{"compound": "CuMg₁₅Ni₁₆O₃₂", "space_group": "I4/mmm", "method": "HSE06", "calculated bandgap energy [eV]": 3.51}
{"compound": "CuMgSiPN4", "space_group": "I-4", "system": "(123) surface", "method": "r2SCAN", "remark": "may be polar", "surface energy γ [J/m^2]": 2.28}
{"compound": "In2P3N7", "space_group": "Cmc21", "system": "(100) surface", "method": "r2SCAN", "work function [eV]": 6.17}
{"compound": "YB3O6", "space_group": "Ibam", "method": "r2SCAN", "weighted surface energy of the Wulff shape [J/m^2]": 0.77, "fractional area of the dominant set of symmetry-equivalent faces on the Wulff polyhedron [%]": 37, "flatness of the equilibrium crystal shape": 1.11, "elongation of the Wulff shape": 1.22, "ECS sphericity": 0.89, "energy of formation of a 5 nm nanocrystal [eV atom⁻¹]": -2.904}
{"compound": "BaZnAsF", "space_group": "P4/nmm", "method": "r²SCAN+rVV10", "net magnetic moment μ [μB/atom]": 0.00}
{"compound": "Tl₂Ti₅O₁₁", "space_group": "C2/m", "system": "(001) slab", "method": "r²SCAN+U+rVV10", "remark": "perhaps lowered by a distortion", "surface energy γ [J/m^2]": 0.67}
{"compound": "rock-salt BaS", "space_group": "Fm3̄m", "method": "r2SCAN", "atomic volume [Å³ per atom]": 33.2, "measured": "volume = 32.58 Å³/atom (diffraction)"}
{"compound": "CsZr3Se6", "space_group": "Cm", "method": "r2SCAN", "net magnetic moment μ [μB/atom]": 0.00}
{"compound": "spinel CuInSnS₄", "space_group": "Imma", "method": "r2SCAN", "net magnetic moment μ [μB/atom]": 0.00}
{"compound": "Ti₄O₅", "space_group": "I4/m", "method": "r2SCAN", "atomic volume [Å³ per atom]": 10.0}
{"compound": "MgNiO2", "space_group": "R-3m", "method": "r²SCAN+U", "K0 [GPa]": 189}
{"compound": "Cu₂NiO₄", "space_group": "C2/m", "method": "r2SCAN", "formation energy from the elements [eV atom⁻¹]": -0.75}
{"compound": "Ni₆Sn₂C", "space_group": "Fm3̄m", "method": "PBEsol", "formation energy from the elements [eV atom⁻¹]": -0.17}
{"compound": "Heusler Ru₂TaGa", "space_group": "Fm3̄m", "method": "r²SCANh", "calculated bandgap energy [eV]": 0.35}
{"compound": "SrLa2NiS2", "space_group": "Cmcm", "method": "r2SCAN", "calculated density [g/cm^3]": 5.28, "formation energy ΔEcp relative to the most competing phases [meV per atom]": 62, "cohesive energy of the solid [eV atom⁻¹]": 5.03, "density of states at the Fermi energy [per eV per atom]": 0.56}
{"compound": "Zr₃Ni₂Si₃", "space_group": "Pnma", "method": "r2SCAN", "G [GPa]": 73, "E-modulus [GPa]": 187}